DFT results

When a Te dopant on an As site (site 6 of 6) in ordered GaP0.25As0.75 [Cm, no. 8] (1 in 12) is calculated with HSE06, the calculated widest gap near the Fermi level is 1.374 eV and the calculated gap between filled and empty levels is 0.000 eV. Measurements on GaP0.25As0.75 (alloy, F-43m) find a band gap of 1.72 eV (film, photoluminescence). When a vanadium dopant on a Ge site in scheelite zirconium germanate (1 in 8) is calculated with HSE06 (remark: doubtful), the calculated widest gap near the Fermi level is 2.940 eV. When a Cl dopant on a S site (next to 3 Cr and 1 In) in breathing pyrochlore CuInCr4S8 (1 in 16) is calculated with HSE06 (remark: doubtful: the moment doesn't fit the electron count, so bands are partly filled on this k-mesh), the calculated widest gap near the Fermi level is 1.093 eV, the calculated gap between filled and empty levels is 0.000 eV, the net spin moment of the cell is 24.75 μB and the largest spin moment on one atom is 3.284 μB. When an O dopant on a N site in Ga7N3As4 [R3, no. 146] (1 in 6) is calculated with HSE06, the calculated widest gap near the Fermi level is 0.735 eV and the calculated gap between filled and empty levels is 0.000 eV. We ran SOGGA on La3NiInSbS6 [P1, no. 1] (middle pair) (remark: not the ground state; doubtful) and found that its calculated widest gap near the Fermi level is 0.336 eV. We ran HSE06 on an Al dopant on a B site in CaB12Sn [Fm-3m, no. 225] (1 in 48) (remark: doubtful: the cell isn't fully relaxed) and found that its calculated widest gap near the Fermi level is 0.499 eV and its calculated gap between filled and empty levels is 0.499 eV. When a neutral Cs interstitial in CsKCdSn [Amm2] (32-atom cell) is calculated with HSE06, the calculated widest gap near the Fermi level is 0.529 eV and the calculated gap between filled and empty levels is 0.000 eV. We ran HSE06 on a Cd dopant on a Zn site in wurtz-stannite copper zinc silicon sulfide (1 in 4) and found that its calculated widest gap near the Fermi level is 2.561 eV and its calculated gap between filled and empty levels is 2.561 eV. In experiments on undoped Cu2ZnSiS4 (orthorhombic, wurtzite-derived, Pmn21), the band gap is 3.04 eV. When HgZn4S5 [I-4] is calculated with DD-r²SCANH, the calculated widest gap near the Fermi level is 2.980 eV and the calculated gap between filled and empty levels is 2.980 eV. We ran r²SCAN+rVV10 on a Ni dopant on a Fe site in H2FePO5 [C2/c, no. 15] (1 in 4) (remark: not the ground state; doubtful: the cell isn't fully relaxed) and found that its calculated widest gap near the Fermi level is 0.675 eV and its calculated gap between filled and empty levels is 0.675 eV. When Mo substituting for Sb in tetradymite-type Sb2SeTe2 [R-3m] (1 in 14) is calculated with HSE06, the calculated widest gap near the Fermi level is 0.465 eV, the calculated gap between filled and empty levels is 0.465 eV, the net spin moment of the cell is 3 μB and the largest spin moment on one atom is 2.333 μB. In experiments on undoped Sb2SeTe2 (R-3m), the band gap is 0.34 eV (296 K, optical transmission). When a Ge dopant on a Sn site (6-fold site) in SrSn2Te3 [Pmc21, no. 26] (1 in 8) is calculated with N12, the calculated widest gap near the Fermi level is 0.396 eV and the calculated gap between filled and empty levels is 0.396 eV. We ran PBE0 on beta-cobalt sulfate (remark: not the ground state) and found that its calculated widest gap near the Fermi level is 5.600 eV, its calculated gap between filled and empty levels is 5.600 eV and its largest spin moment on one atom is 2.699 μB. As measured, it has an ordered moment of 3.8 μB (β, for Co, 4.2 K). When Cd4Zn2S5Te [P3m1, no. 156] is calculated with HSE06, the calculated widest gap near the Fermi level is 1.165 eV and the calculated gap between filled and empty levels is 1.165 eV. We ran HSE06 on MgSc2SnO6 [R3, no. 146] and found that its calculated widest gap near the Fermi level is 5.630 eV and its calculated gap between filled and empty levels is 5.630 eV. When a Lu dopant on a Ba site in BaH5O3Cl [P4/nmm, no. 129] (1 in 4) is calculated with rVV10, the calculated widest gap near the Fermi level is 3.835 eV and the calculated gap between filled and empty levels is 0.000 eV.